DFT results

Within PET-MAD-S 1.6 (machine-learned potential), Sc6P3TeSe2 [C2/m] is found to have a volume of 20.4 A^3/atom.
Within r2SCAN, B3GaAs4 [P3m1] is found to have a volume of 15.7 A^3/atom.
CuAlSnSe4 [I-4] (-2% biaxial strain in the (001) plane) was studied in PET-OMAD-S (machine-learned potential), where its volume equals 23.7 A^3/atom.
Within HSE06, Ti2CuGe [P4/mmm] (-1% biaxial strain in the (001) plane) is found to have a volume of 14.6 A^3/atom.
Within PBEsol, AgCu2SbTe4 [I-42m] (+1.5% biaxial strain in the (110) plane) is found to have a volume of 29.1 A^3/atom.
Within PET-OMat-S (machine-learned potential), GeSi2 [Imma] (-0.5% uniaxial strain along [010]) is found to have a volume of 21.3 A^3/atom.
Within HISS, MnAl [P4/mmm] (at 15 GPa) (remark: doubtful) is found to have a volume of 13.2 A^3/atom.
When unstrained BiO2 (C2/c) is measured, the volume is 13.98 Å³/atom (diffraction). BiO2 [C2/c] (-0.8% uniaxial strain along [100]) was studied in HSE06, where its volume equals 14.5 A^3/atom.
Within PBEsol, In5P3As2 [Imm2] is found to have a volume of 26.5 A^3/atom.
Hg3SSe2 [I-4m2] was studied in PBEsol, where its volume equals 27.6 A^3/atom.
TiAl3Co4 [Im-3m] was studied in EAM (force field), where its volume equals 13.5 A^3/atom.
Within MACE-MPA-0 (machine-learned potential), ZrGaAl2 [I4/mmm] is found to have a volume of 17.2 A^3/atom.